- tetragonal GeSi2 in I-4m2, (001)-plane biaxial strain: -2%: PBEsol (remark: without LO-TO splitting) top zone-centre optical mode 491 cm⁻¹
- trigonal PbGe8Si3 in P3m1, +2.25% shear deformation between [1-100] and [11-20]: MACE-MPA-0 (machine-learned potential) (remark: without LO-TO splitting) top zone-centre optical mode 348 cm⁻¹
- monoclinic ordered SnS0.4Te0.6 in Cm, (001)-plane biaxial strain: +1%: r²SCAN minimum optical phonon frequency ω_min at the Γ point (imaginary modes negative) 33.78 cm⁻¹
- 3R-WS2 in R3m, at 1 GPa: PET-OMat-S+D3(BJ) (machine-learned potential) cell volume per atom 17 Å³ per atom [measured: WS2 (R3m) at ambient pressure: volume = 17.74 Å³/atom (diffraction)]
- tetragonal W3Rh2Pt in P4/mmm: SevenNet-0 (machine-learned potential) (remark: without LO-TO splitting) top zone-centre optical mode 221 cm⁻¹
- HfZrPtSe6 in P3m1, -1% biaxial strain in the (0001) plane: optPBE-vdW cell volume per atom 25 Å³ per atom
- orthorhombic Y4CS2 in Cmmm: SevenNet-l3i5 (machine-learned potential) incompressibility 47 GPa
- tetragonal YCdCu in I4mm, at the lattice parameters of YAgCu: HSE06 electronic DOS in a window of about ±0.2 eV centered on the Fermi energy 0.418 states/eV per atom, mean magnitude of the group velocity on the Fermi surface 4.973 10⁵ m/s
- tetragonal Ca2OTe in P4/nmm: MACE-MPA-0 (machine-learned potential) (remark: without LO-TO splitting) top zone-centre optical mode 385 cm⁻¹
- orthorhombic ordered AlP0.5As0.25Sb0.25 in Amm2, (001)-plane biaxial strain: -1.5%: N12 energy difference ΔE with respect to the unstrained lattice 4.289 meV per atom, average in-plane normal stress (+ tensile, − compressive) -1.866 GPa
- rhombohedral SrNiF6 in R-3m, (11-20)-plane biaxial strain: -4.5%, cell clamped out of plane: MACE-MPA-0+D3(BJ) (machine-learned potential) energy difference ΔE with respect to the unstrained lattice 24.48 meV per atom, average in-plane normal stress (+ tensile, − compressive) -7.519 GPa
- monoclinic YCuSe2 in C2/m: r²SCAN mass density 5.555 g/cm^3, mean NN distance 2.554 Å, lattice parameter along the a axis 14.56 Å, length of lattice vector b 4.071 Å, length of lattice vector c 7.089 Å, β angle of the conventional unit cell 118.0 deg [measured: YCuSe2 (trigonal, P-3): density = 5.57 g/cm³ (X-ray)]
- fluorite-type lutetium dihydride in Fm-3m, +3% shear deformation between [001] and [110]: AM05 electronic DOS in a window of about ±0.2 eV centered on the Fermi energy 0.192 states/eV per atom, mean magnitude of the group velocity on the Fermi surface 7.226 10⁵ m/s, energy difference ΔE with respect to the unstrained lattice 2.224 meV per atom, shear component of the stress tensor 2.343 GPa
- rhombohedral tantalum disulphide (TaS2) in R-3m: optPBE-vdW (remark: without LO-TO splitting) top zone-centre optical mode 363 cm⁻¹ [measured: TaS2 (2H, P63/mmc): highest zone-centre phonon = 404 cm⁻¹ (single crystal, 300 K, Raman spectroscopy)]
- tetragonal Sc2YAlN4 in P4mm: HISS computed E_g 1.6 eV
- orthorhombic ordered KTa0.5Nb0.5O3 in Imm2: MACE-MPA-0 (machine-learned potential) cell volume per atom 13 Å³ per atom
- orthorhombic thorium oxide difluoride (ThOF2) in Pmmn: r²SCAN computed min. direct gap 5.057 eV
- In2Al3N5 in R3m, +1% biaxial strain in the (0001) plane: SevenNet-0+D3(BJ) (machine-learned potential) cell volume per atom 13 Å³ per atom
- tetragonal Ta3VMo2 in P4/mmm: HSE06 cell volume per atom 16 Å³ per atom
- tetragonal CaGa3Al in I4mm, P = 8 GPa: PBEsol electronic DOS in a window of about ±0.2 eV centered on the Fermi energy 0.178 states/eV per atom
- triclinic AgGaP2Se2S4 in P1: r2SCAN+D3(BJ) ΔH_f -0.4 eV atom⁻¹
- orthorhombic trifluoroarsine (AsF3) in Pna21, P = 3 GPa: r2SCAN+rVV10 computed min. direct gap 5.660 eV
- hexagonal MoCu2 in P6/mmm: PBEsol ΔH_f 0.2 eV atom⁻¹
- Mn2Fe2PdCo in P2/m: r²SCAN net magnetic moment μ 2.6 Bohr magnetons per atom